Simulation summary

At the PBEsol level, PtBiSe [Pmn21] shows a softest optical mode frequency at q = 0 (negative if unstable) of 56.25 1/cm.

At the PBEsol+D3 level, Rb2CaF2I2 [I4/mmm] shows an elastic constant C13 of 7.53 GPa, an elastic constant C33 of 38.95 GPa, an elastic constant C44 of 10.66 GPa, a VRH Poisson's ratio of 0.239, a polycrystalline longitudinal sound velocity of 3.240 km s⁻¹ and a transverse sound velocity v_t of the polycrystalline aggregate of 1.898 km s⁻¹.

At the HSE12 level, Ba2HgMoO6 [I4/m] shows a calculated electronic band gap of 3.39 eV.

At the PET-MAD-S 1.6 (machine-learned potential) level, ZrTi3O8 [Pm] (+2.4% uniaxial strain along [010]) shows an energy relative to the unstrained structure of 6.765 meV per atom and a longitudinal stress in uniaxial tension (+) or compression (−) of 7.348 GPa.

According to PBEsol, TaZnGa2 [P4/mmm] has a N(E) within ~0.2 eV of E_F of 0.499 states/eV per atom.

According to EAM (force field), Ta2PtAl3 [R-3m] (remark: doubtful: it relaxed to a cell whose proportions differ from the given one's by over 8%) has a volume of 16.9 Å³ per atom.

At the PET-OMat-S (machine-learned potential) level, Ni4Re [I4/m] (remark: without LO-TO splitting) shows a highest optical phonon frequency at Γ of 273 1/cm.

At the mBEEF level, Mn2RuAuSb2 [P-4m2] shows a volume of 19.8 Å³ per atom.

According to SevenNet-l3i5 (machine-learned potential), CaGeSeO6 [P312] has a volume of 12.2 Å³ per atom.

At the PBEsol level, GaSc2N3 [Cmcm] (+3% biaxial strain in the (100) plane) shows an energy relative to the unstrained structure of 17.55 meV per atom and an average of the two in-plane principal stresses (tension taken as positive) of 7.636 GPa.

At the HSE06 level, scandium(III) selenide [Fddd] (-1% biaxial strain in the (001) plane) shows a calculated lowest direct bandgap of 1.400 eV, an energy relative to the unstrained structure of 1.354 meV per atom and an average of the two in-plane principal stresses (tension taken as positive) of -1.156 GPa. Experimentally, unstrained Sc2Se3 (Fddd) has a band gap of 2.13 eV.

According to r2SCAN, Ti2SnO [P63/mmc] has an optical reflectance for 589 nm light of 53.48 %, an optical constant n at 589 nm of 2.529, an imaginary part of the refractive index at 589 nm of 3.048, an optical constant n at 193 nm of 0.950 and an imaginary part of the refractive index at 193 nm of 2.364.

According to PBEsol, Mg3Pd4Pb2 [P-3m1] (remark: without LO-TO splitting) has a highest optical phonon frequency at Γ of 266 1/cm.

According to MS1, Cu8Ge [I4/mmm] (+1% biaxial strain in the (001) plane) has a N(E) within ~0.2 eV of E_F of 0.301 states/eV per atom.

According to PBEsol, Hf2CoNiSi2Ge2 [Pm] (Pm order with 50% unlike pairs) has a calculated electronic band gap of 0.00 eV.

According to PBEsol, Co5Pd3 [R3m] (no spin) has a N(E) within ~0.2 eV of E_F of 2.548 states/eV per atom and a total energy with respect to the ferromagnetically initialised solution of 288.3 meV per Co atom.

At the PET-OMat-S (machine-learned potential) level, TaCrNi6 [Pmm2] shows a formation energy from the elements of -0.17 eV atom⁻¹.

According to PBEsol, AgAlSiTe4 [I-4] (+2.4% uniaxial strain along [001]) has an average electron effective mass of 0.40 m₀.

According to PBEsol, θ-aluminum oxide [C2/m] (+1.2% uniaxial strain along [100]) has a volume of 9.5 Å³ per atom. In the lab, unstrained Al2O3 (C2/m) shows a volume of 9.37 Å³/atom (diffraction).

According to r²SCAN+rVV10, GeSeTe [P1] (remark: doubtful: it includes the strain energy of another functional's geometry) has a formation energy from the elements of -0.11 eV atom⁻¹.

According to HSEsol, YRu3AlBi [P-6m2] has a net spin moment of 0.24 μ_B/atom.

According to PBEsol+DMFT, manganese tetraboride [Immm] has a maximum PM-phase persistent d-shell moment of 0.447 μB, an instantaneous d-shell moment (maximum over sites) of 1.796 μB and an effective mass enhancement of 1.952.

At the rVV10 level, C9H5N [P-1] (+1.5% biaxial strain in the (010) plane) (remark: doubtful: the cell may not be fully relaxed) shows an average electron effective mass of 2.17 m₀.

According to r2SCAN, B-Ta2O5 [C2/c] has a calculated electronic band gap of 3.61 eV. Measurements on Ta2O5 (phase not stated) find a band gap of 3.85 eV (crystalline).

At the BEEF-vdW level, Ta3NbSi2 [Cmcm] shows a formation energy from the elements of -0.57 eV atom⁻¹.

According to r²SCANh, HfSn2S5Se [Cm] has a calculated electronic band gap of 1.44 eV.

According to SevenNet-l3i5 (machine-learned potential), YAu2InAl [P4/nmm] has an elastic constant C11 of 77.06 GPa, an elastic constant C12 of 93.03 GPa, an elastic constant C13 of 79.79 GPa, an elastic constant C33 of 107.6 GPa and an elastic constant C44 of 15.43 GPa.

According to MACE-MPA-0 (machine-learned potential), CdZr3S [Cmcm] has a bulk modulus K of 110 GPa.

According to evGW0@r²SCAN, SrAg2Te2 [I4/mmm] has a calculated lowest direct bandgap of 1.314 eV.

According to HSE06, GaInAl2N4 [C2/m] (+0.75% uniaxial strain along [001]) has a volume of 9.6 Å³ per atom.

At the rev-vdW-DF2 level, SnZrS2Se2 [C2/m] shows a volume of 24.5 Å³ per atom.

According to SevenNet-0 (machine-learned potential), PbSnZnSe3 [I4mm] has a softest optical mode frequency at q = 0 (negative if unstable) of -106.2 1/cm.